Al₂Hg₂FeMn₃ in Fmmm by WC -> net magnetization 1.35 Bohr magnetons per atom
In₅Gd₃O₁₂ in Ia3̄d by DFT (PBEsol) -> Poisson's ratio νH in the Hill approximation 0.327, polycrystalline longitudinal sound velocity 5.298 km/s, S-wave velocity of the polycrystalline material 2.685 km/s, Debye temperature (elastic) 373.0 K
CuNi₂Sc₃ in P3̄m1, -2.4% biaxial strain in the (0001) plane by WC -> electronic DOS in a window of about ±0.4 eV centered on the Fermi energy 0.714 states/eV per atom
VNa₃Te₄ in I4̄3m by hybrid DFT (HSE06) -> calculated smallest valence-to-conduction band gap at the same k-point 0.879 eV, polycrystalline shear modulus in the Voigt-Reuss-Hill approximation 3.40 GPa, modulus of elasticity (Hill average) 9.62 GPa, C11 28.69 GPa, C12 13.08 GPa, C44 1.80 GPa
NiMnGe₄ in P4/mmm by DFT (r2SCAN) -> net magnetization 0.56 Bohr magnetons per atom
Si₂H₂Cl₄ in P2₁/c, +0.5% uniaxial strain along [001] by RS-DDH -> calculated energy band gap 7.46 eV
ordered ZnSe₀.₁₂₅Te₀.₈₇₅ in Pmm2, +1.2% shear strain between [100] and [001] by DFT (r2SCAN) (remark: doubtful) -> extinction coefficient k at 589 nm 0.129, extinction coefficient k at 193 nm 2.252
WV₄ in R3̄m by PBEsol+DMFT -> max. long-lived d moment (PM state) 0.312 μB, highest instantaneous on-site magnetic moment of the d electrons 1.904 μB, quasi-particle mass in units of the bare band mass 1.291
Pb2ZnO2Cl2 in C2/m by r2SCAN+rVV10 -> mean Pb-site bond distance (CN = 3) 2.352 Å
CuCoBa₄Si₆ in Fmm2 by SevenNet-0 (machine-learned potential) -> lowest optical-branch frequency at the BZ center (negative for an imaginary mode) 31.29 cm⁻¹
Y2Cu2Se in P-6m2 by hybrid DFT (HSE06) -> E_form -0.90 eV atom⁻¹
Al₇Ni₂Nb₂Ta in Cm by DFT (PBEsol) -> electronic DOS in a window of about ±0.4 eV centered on the Fermi energy 0.613 states/eV per atom
ZnGeS3 in R-3 by DFT (r2SCAN) -> E_form -0.44 eV atom⁻¹
Lu₂Br₅ in P2₁/m, +3% uniaxial strain along [010], other dimensions held by HISS -> calculated energy band gap 0.00 eV
Ni₃KF₁₀ in I4̄2m by PBE+U -> E_form -1.84 eV atom⁻¹
Ti3GeO in Pm-3m by PBEsol+DMFT -> max. long-lived d moment (PM state) 0.463 μB, highest instantaneous on-site magnetic moment of the d electrons 1.663 μB, quasi-particle mass in units of the bare band mass 1.506
CsZnP in P-6m2, -0.8% uniaxial strain along [1-100] by r2SCAN0+SOC -> calculated smallest valence-to-conduction band gap at the same k-point 2.352 eV, strain energy per atom 0.533 meV/atom, uniaxial stress σ (positive in tension) -0.760 GPa
tetradymite-type Sb2SeTe2 in R-3m, +5.4% shear strain between [1-100] and [0001] by M05 -> calculated smallest valence-to-conduction band gap at the same k-point 1.084 eV; vs observed: unstrained Sb2SeTe2 (R-3m): band gap 0.34 eV (296 K, optical transmission)
PtSrP₆ in C2/m by DFT (r2SCAN) -> E_form -0.54 eV atom⁻¹
Sn₂Au₂ScY in P3m1 by DFT (PBEsol) (remark: doubtful: the average over energy may be far from the value at the Fermi level itself, and can even change the other way) -> electronic DOS in a window of about ±0.2 eV centered on the Fermi energy 0.222 states/eV per atom
C6H4N2O4 in P21/c by HISS -> electron band mass 2.46 m_0
TeAsI in C2/m by vdW-DF3-opt1 -> polycrystalline shear modulus in the Voigt-Reuss-Hill approximation 9.45 GPa, modulus of elasticity (Hill average) 25.01 GPa, E − E(P3m1) 15.39 meV/atom, Poisson's ratio νH in the Hill approximation 0.323
PdNb₅TiTa in Immm, +2.4% uniaxial strain along [100] by DFT (r2SCAN) -> unit-cell parameter a 6.634 Å, lattice constant b 6.439 Å, length of lattice vector c 6.524 Å, ρ 9.531 g cm⁻³, mean nearest-neighbour distance 2.829 Å, shortest Pd–neighbor distance in the first coordination shell 2.829 Å
BiCdKBr₆ in P312 by DFT (LDA) -> calculated smallest valence-to-conduction band gap at the same k-point 3.217 eV
PtFe₂Mn₃ in P3m1 by DFT (r2SCAN) (remark: not the ground state) -> net magnetization 2.92 Bohr magnetons per atom
CuSiO₃ in R3c by MACE-MPA-0 (machine-learned potential) -> bulk elastic modulus 229 GPa
HgAg₂GeSe₃Te in Cm by SG4 -> mean atomic volume 26.8 Å3/atom
ZnAl4P4S in R3m by DFT (LDA) (remark: doubtful: it includes the strain energy of another functional's geometry) -> E_form -0.68 eV atom⁻¹
C3H5AuClN in P21/m, at 2 GPa by r2SCANh -> calculated energy band gap 4.04 eV
VIrCoNi in Pmmm by DFT (r2SCAN) (remark: doubtful) -> net magnetization 0.21 Bohr magnetons per atom
Pt₃Y₂Mg₂ in R3̄m by OFR2 -> calculated energy band gap 0.00 eV
RhV₂SbO₆ in P1 by DFT (r2SCAN) -> calculated E_CBM − E_VBM over the mesh k-points only (may exceed the true Eg, taken as 0 if below 0.1 eV) 0.32 eV